When tetragonal Cs2MoCl5 (No. 123) is calculated with DFT-PBEsol (remark: not the ground state), the magnetic moment is 0.38 Bohr magnetons per atom.
We ran optB88-vdW on tetragonal Fe3Cu4Ga (No. 123) and found that its magnetic moment is 0.87 Bohr magnetons per atom.
When tetragonal Rh3Cu2In (No. 123) is calculated with rev-vdW-DF2, the magnetic moment is 0.20 Bohr magnetons per atom.
When Pt4NiAu (P4/mmm) is calculated with r²SCAN-L, the magnetic moment is 0.32 Bohr magnetons per atom.
When L12-ordered Fe3Pt ((110) plane strained biaxially by -2.4%) is calculated with hybrid DFT (HSE06), the magnetic moment is 2.48 Bohr magnetons per atom. As measured, unstrained Fe3Pt (Cu3Au type, Pm-3m) has a saturation moment per atom of 2.24 μB (0 K, ordered state).
When L10 FePt is calculated with PBEsol+SOC, the magnetic moment is 1.58 Bohr magnetons per atom. When it is measured, the net moment is 1.7 μB/atom.
When orthorhombic FeSbS (No. 31) is calculated with TASK, the magnetic moment is 0.32 Bohr magnetons per atom.
We ran SCAN on rutile CrO2 (P42/mnm) (remark: not the ground state) and found that its magnetic moment is 0.00 Bohr magnetons per atom. In experiments on it, the saturation moment per atom is 0.67 μB (approximate).
We ran HSE12s on TiAs (P-6m2) and found that its magnetic moment is 0.47 Bohr magnetons per atom.
When rhombohedral K2MoBr6 (No. 148) is calculated with rVV10, the magnetic moment is 0.22 Bohr magnetons per atom.
When orthorhombic MnPdPt2O6 (No. 65) is calculated with PBEsol+SOC (remark: not the ground state), the magnetic moment is 0.49 Bohr magnetons per atom.
We ran PBEsol+SOC on orthorhombic Mn5Fe (No. 65) (remark: doubtful: the run may have ended in a false, metastable or unconverged electronic or spin state) and found that its magnetic moment is 0.01 Bohr magnetons per atom.
We ran DFT (r2SCAN) on hexagonal Fe3Cu3Sb2As (No. 174) (remark: not the ground state) and found that its magnetic moment is 1.01 Bohr magnetons per atom.
We ran r²SCAN+rVV10 on ilmenite NiTiO3 (R-3) (+3% uniaxial strain along [1-100]) (remark: not the ground state) and found that its magnetic moment is 0.40 Bohr magnetons per atom. Experimentally, unstrained NiTiO3 (R-3) has a saturation moment per atom of 0.446 μB (in a saturating field, 1.5 K, pulsed-field magnetisation).
We ran r²SCAN+D3(BJ) on BaIr (R-3m) (at 4 GPa) (remark: doubtful) and found that its magnetic moment is 0.00 Bohr magnetons per atom.
We ran PBEsol+U on tetragonal GdIr2Ga2 (No. 139) (uniaxial [001] strain of +1%) and found that its magnetic moment is 1.45 Bohr magnetons per atom.